Compound & Space group & Case & expt. & Functional & Remark & Result \\
\hline
NiRh$_3$ & P$\bar{6}$m2 & - & - & DFT-LDA & - & formation energy 0.08 eV/atom \\
In$_2$NP & P$\bar{4}$m2 & - & - & PBE+D3 & - & formation energy 0.01 eV/atom \\
CoCuGa2 & Fm-3m & - & - & DFT (PBEsol) & - & volume 12.2 Å³/atom \\
Br$_3$HK$_4$ & Pm$\bar{3}$m & - & - & PET-OMAD-S (machine-learned potential) & - & elastic Debye temperature 194.8 K \\
gamma-cuprous bromide & - & - & band gap 3.08 eV (direct) & GW (G₀W₀@PBE) & - & computed smallest direct gap 1.294 eV \\
AuGaO$_2$ & R$\bar{3}$m & - & - & PET-OMat-S (machine-learned potential) & - & lowest optical phonon at the zone centre (negative if imaginary) 95.67 cm⁻¹ \\
cubic caesium silver antimony chloride & - & - & - & PW91 & - & mean electron effective mass 0.35 m_e \\
antifluorite Rb2S & Fm-3m & +2.25% uniaxial strain along [001] & - & r2SCAN meta-GGA & doubtful & hole mass (harmonic mean over directions) 2.791 m_e \\
rock-salt scandium monobismuthide & Fm$\bar{3}$m & - & - & PET-OMAD-S (machine-learned potential) & - & volume 26.1 Å³/atom \\
GaN$_2$Y & P$\bar{4}$m2 & - & - & DFT (PBEsol) & - & static dielectric constant 13.6 \\
aluminium (Al) & - & - & C44 28 GPa (fcc, single crystal, 298 K), plasma energy 14.8 eV, product of resistivity and mean free path 7.6 10⁻¹⁶ Ω m² (single crystal, by Fuchs' model, residual resistivity against thickness), Poisson's ratio 0.33 (>99.5% pure), longitudinal speed of sound 6360 m/s (fcc, 293 K), transverse speed of sound 3.04 km/s (298 K) & r2SCAN meta-GGA & - & elastic constant C44 49.55 GPa; Drude plasma energy (mean over directions) 12.34 eV; resistivity times mean free path, ρλ (mean over directions) 5.361 10⁻¹⁶ Ω m²; Poisson's ratio (Hill average) 0.291; longitudinal speed of sound in a polycrystal 7.370 km/s; transverse speed of sound in a polycrystal 4.003 km/s \\
HSeY & P$\bar{6}$m2 & +0.8% uniaxial strain along [11-20] & - & optB86b-vdW & - & energy relative to the unstrained cell 0.489 meV/atom; uniaxial stress, positive in tension 1.247 GPa \\
rutile-type silicon dioxide & - & -3.6% uniaxial strain along [110] & - & BKS (force field) & - & energy relative to the unstrained cell 21.60 meV/atom; uniaxial stress, positive in tension -26.16 GPa \\
P$_6$Y & Pm$\bar{3}$m & - & - & PET-OMat-S (machine-learned potential) & - & volume 26.3 Å³/atom \\
C$_2$MoNbZr & R3m & - & - & r2SCAN meta-GGA & - & density of states within about 0.2 eV of the Fermi level 0.270 states/eV per atom; shear modulus (Hill average) 129.9 GPa; Young's modulus (Hill average) 327.6 GPa; elastic constant C11 439.3 GPa; elastic constant C12 103.8 GPa; elastic constant C13 136.2 GPa \\
palladium monoselenide (PdSe) & P4$_2$/mmc & - & PdSe (B34, P42/m): band gap 0.2 eV (polycrystal, thermal gap, n-type) & SCAN & - & computed band gap 0.00 eV \\
CsCl-type YZn & - & +3% uniaxial strain along [001] & - & DFT (PBEsol) & - & resistivity times mean free path, ρλ (in the basal plane) 12.92 10⁻¹⁶ Ω m²; resistivity times mean free path, ρλ (along c) 8.807 10⁻¹⁶ Ω m²; energy relative to the unstrained cell 2.685 meV/atom; uniaxial stress, positive in tension 1.424 GPa \\
body-centered cubic elemental sodium & - & at 2 GPa & Na (bcc, Im-3m) at ambient pressure: bulk modulus 6.967 GPa (298 K, annealed) & PET-OMAD-S (machine-learned potential) & - & bulk modulus 15 GPa \\
NbRh & P4/mmm & - & - & PET-OMAD-S (machine-learned potential) & - & bulk modulus 218 GPa \\
titanium mononitride (TiN) & - & - & - & DFT (PBE) & - & density of states within about 0.2 eV of the Fermi level 0.429 states/eV per atom; mean Fermi velocity 6.964 10⁵ m/s \\
barium trisulfide (BaS$_3$) & P$\bar{4}$2$_1$m & - & BaS3 (P21212): volume 24.16 Å³/atom (diffraction) & PET-OMAD-S (machine-learned potential) & - & volume 23.8 Å³/atom \\
NaH & Fm-3m & at 3 GPa & NaH (Fm-3m) at ambient pressure: volume 14.53 Å³/atom (diffraction) & r2SCAN meta-GGA & - & volume 12.5 Å³/atom \\
C$_2$Sc & P6/mmm & - & - & DFT (PBEsol) & - & volume 8.2 Å³/atom \\
CuZn & Pm-3m & on the lattice of AuZn & - & revPBE & - & density of states within about 0.2 eV of the Fermi level 0.293 states/eV per atom; mean Fermi velocity 13.02 10⁵ m/s \\
AlBP$_2$ & R3m & -1.5% biaxial strain in the (11-20) plane & - & DFT (PBE) & - & volume 16.1 Å³/atom \\
wurtzite InN & P63mc & - & volume 15.39 Å³/atom (diffraction) & PET-MAD-S 1.6 (machine-learned potential) & - & volume 15.5 Å³/atom \\
CaSn & Cmcm & - & - & PET-OMat-S (machine-learned potential) & - & volume 30.8 Å³/atom \\
Al$_2$RhRu & P4/mmm & 1 + 1 superlattice & - & PET-OMAD-S (machine-learned potential) & - & shear modulus (Hill average) 108.1 GPa; Young's modulus (Hill average) 274.1 GPa; Poisson's ratio (Hill average) 0.268; longitudinal speed of sound in a polycrystal 6.458 km/s; transverse speed of sound in a polycrystal 3.637 km/s; elastic Debye temperature 511.0 K \\
LiRbS & P4/nmm & - & a = 4.424, c = 7.255 Å (diffraction) & DFT (PBEsol) & - & lattice constant a 4.366 Å; lattice constant c 7.194 Å; density 3.014 g/cm³; mean distance to the nearest neighbour 2.777 Å \\
Ca2ZnN2 & I4/mmm & - & a = 3.583, c = 12.658 Å (powder X-ray diffraction) & DFT (PBEsol) & - & lattice constant a 3.543 Å; lattice constant c 12.44 Å; density 3.692 g/cm³; mean distance to the nearest neighbour 2.041 Å \\
GaAlN2 & P3m1 & -2.4% biaxial strain in the (0001) plane & - & RPBE & - & hole mass (harmonic mean over directions) 0.573 m_e; energy relative to the unstrained cell 18.16 meV/atom; mean in-plane stress, positive in tension -10.87 GPa \\
fluorite-type Ga$_2$Pt & - & - & - & PET-OMAD-S (machine-learned potential) & - & bulk modulus 124 GPa \\